| formula | symmetry | case | functional | calculated energy band gap [eV] | experiment |
|---|---|---|---|---|---|
| In₃O₃(BO₃) | P6₃/m | - | HSE06 | 3.48 | - |
| SbAs₃O₆ | P4₃32 | - | HSE06 | 5.04 | - |
| Cu₂ZnGeTe₄ | Pc | - | HSE06 | 0.65 | - |
| YNiAl₄Si₂ | R3̄m | - | r2SCAN | 0.00 | - |
| MgZn3S4 | P-43m | - | HSE06 | 3.58 | Zn0.75Mg0.25S (alloy, P63mc): band gap 3.95 eV (film, 300 K, optical transmission) |
| Hf₂IrCuGe₂ | I4̄2d | - | HSE06 | 0.47 | - |
| K₂MgSb | P4/nmm | - | r2SCAN | 0.00 | - |
| Y₉CdTaMo₅O₃₂ | P2 | - | PBEsol | 1.63 | - |
| RbNaAl₂Te₄ | C2/c | - | HSE06 | 2.70 | - |
| Cs₄Hg₃ZnIn₄Te₁₂ | C2/c | - | r2SCAN | 1.47 | - |
| AgBr (silver(I) bromide) | P4/nmm | - | DD-RSH-CAM with spin-orbit coupling | 3.23 | AgBr (Fm-3m): band gap 2.5 eV (powder, UV-vis diffuse reflectance) |
| CaLa₂C₆ | P2₁/c | - | HSE06 | 2.21 | - |
| (CF₄)(NOF₃) | P1 | - | HSE06 | 7.90 | - |
| WS₂ (tungsten disulphide) | P6₃/mmc | - | HSE06+D3 | 1.29 | band gap 1.4 eV (bulk, indirect) |
| CuHgTeI | Pmma | - | HSE06+D3 | 2.00 | - |
| Ba2CePtO6 | Fm-3m | - | HSE06 | 3.16 | - |
| CuFeTeSe | Pmm2 | - | HSE06 | 0.77 | - |
| Si₄B₃₀As₄P | P1̄ | - | HSE06 | 3.36 | - |
| rosiaite-type calcium metaantimonate | - | - | HSE06 | 4.78 | band gap 3.6 eV (layered structure) |
| Mg₂ZnS₃ | Cmc2₁ | - | HSEsol | 4.11 | - |
| Sr₃Nb₄O₉ | C2/m | - | PBEsol | 0.00 | - |
| YBO₃ (yttrium borate) | R32 | - | HSE06 with spin-orbit coupling | 6.56 | - |
| GaClF2 | Imma | no spin | r2SCAN+rVV10 | 2.07 | - |
| Rb₃KPt₃Si₁₂P₈ | Pm3̄n | - | r2SCAN | 0.19 | - |